{"formula": "SnPtS3Te", "sg": "P3m1, #156", "case": "+1.6% [11-20] uniaxial strain", "xc": "TPSS", "average DOS within approximately ±0.2 eV of the Fermi level [states/eV per atom]": 0.237}
{"formula": "Hf2RhHg3", "sg": "P4mm", "xc": "LDA", "V/N [Å³ per atom]": 18.2}
{"formula": "ordered Hf0.25Zr0.75Se3", "sg": "Cm, #8", "case": "-1.5% [010] uniaxial strain", "xc": "r2SCAN+D3(BJ)", "V/N [Å³ per atom]": 23.7}
{"formula": "K2ScInO4", "sg": "P-6m2, #187", "xc": "CAM-B3LYP", "theoretical lowest direct band-gap energy E_dir [eV]": 7.053}
{"formula": "CaAg2GeS4", "sg": "I-42m", "xc": "PBEsol", "V/N [Å³ per atom]": 20.8}
{"formula": "Rb4Mg2SnSi", "sg": "Amm2", "case": "on the lattice of Cs4Mg2SnSi", "xc": "PET-OMat-S (machine-learned potential)", "polycrystalline shear modulus in the Voigt-Reuss-Hill approximation [GPa]": 4.05, "Young's modulus (Voigt–Reuss–Hill average) [GPa]": 10.27, "ν_VRH": 0.268, "vL (polycrystal) [km/s]": 2.292, "polycrystalline shear wave velocity [km/s]": 1.290, "Debye characteristic temperature from elastic data [K]": 119.4}
{"formula": "WCu3", "sg": "Immm, #71", "xc": "r2SCAN", "density [g/cm³]": 12.38, "average nearest-neighbor distance [Å]": 2.536, "lattice parameter a [Å]": 4.145, "lattice parameter b [Å]": 4.146, "cell parameter along the c axis [Å]": 5.844, "mean bond length between the Cu site and its 12 nearest neighbours [Å]": 2.666}
{"formula": "TiAg", "sg": "I41/amd, #141", "xc": "EAM (force field)", "V/N [Å³ per atom]": 17.7, "measured": "TiAg (P4/mmm): volume 17.17 Å³/atom (diffraction)"}
{"formula": "EuCuSF", "sg": "P4/nmm, #129", "case": "+2% [001] uniaxial strain", "xc": "TASK", "net spin moment [μB per atom]": 1.75}
{"formula": "In3Al2N3As2", "sg": "Cm, #8", "xc": "PET-OMat-S (machine-learned potential)", "Debye characteristic temperature from elastic data [K]": 355.3}
{"formula": "HfZr4Zn5", "sg": "P4/mmm", "xc": "OFR2", "average DOS within approximately ±0.2 eV of the Fermi level [states/eV per atom]": 0.277}
{"formula": "HfRh4Ag2Si", "sg": "P4/mmm", "xc": "r2SCAN", "theoretical E_gap [eV]": 0.00}
{"formula": "Ir2Co8NiRu", "sg": "C2, #5", "xc": "PET-OMat-S (machine-learned potential)", "polycrystalline shear modulus in the Voigt-Reuss-Hill approximation [GPa]": 102.6, "Young's modulus (Voigt–Reuss–Hill average) [GPa]": 256.1, "ν_VRH": 0.248, "vL (polycrystal) [km/s]": 5.083, "polycrystalline shear wave velocity [km/s]": 2.941, "Debye characteristic temperature from elastic data [K]": 426.3}
{"formula": "Ga3Al2N2P3", "sg": "Cm, #8", "xc": "TASK", "orientationally averaged effective hole mass (harmonic average) [mₑ]": 0.420}
{"formula": "In3GaAl2As6", "sg": "Cm, #8", "case": "under biaxial strain of +2.4% in the (001) plane", "xc": "HSE06", "longest center-to-vertex distance in the Ga coordination polyhedron [Å]": 2.526, "out-of-plane strain ε⊥ for the (001) orientation [%]": -1.919}
{"formula": "LaCuGe", "sg": "P-6m2, #187", "xc": "optPBE-vdW", "average DOS within approximately ±0.2 eV of the Fermi level [states/eV per atom]": 0.619, "average electron speed at the Fermi level [10⁵ m/s]": 2.497}